Calculated properties

cubic Fr2ScInCl6 in Fm-3m, #225, (110) facet, slab thickness = 11.6 Å / HSEsol / calculated E_gap: 3.47 eV
YPd2Si2 in I4/mmm, (100) surface, 8.2 Å film / MS-PBEl / calculated E_gap: 0.00 eV; vs experimental value: bulk YPd2Si2 (I4/mmm): band gap = 0 eV (a metal, no gap)
Ga3AlP3As in Pm / DFT-HSE06 / calculated E_gap: 2.01 eV
CuP4, (010) slab, roughly 7 Å in thickness, outermost P sites occupied by As / DFT-HSE06 / calculated E_gap: 0.00 eV
tetragonal NbW5Mo4 in P4/mmm, #123, (110) facet, slab thickness = 8.9 Å / DFT-HSE06 / calculated E_gap: 0.00 eV
rhombohedral Cd3HgS2Se2 in R3m, #160 / HSE12 / calculated E_gap: 1.42 eV
monoclinic HgTl2PbBr4 in C2/m, #12 / DFT-HSE06 / calculated E_gap: 2.42 eV
tetragonal CaMnFeGe2 in I-4m2, #119, (100) facet, slab thickness = 7.7 Å / HSE12s / calculated E_gap: 0.00 eV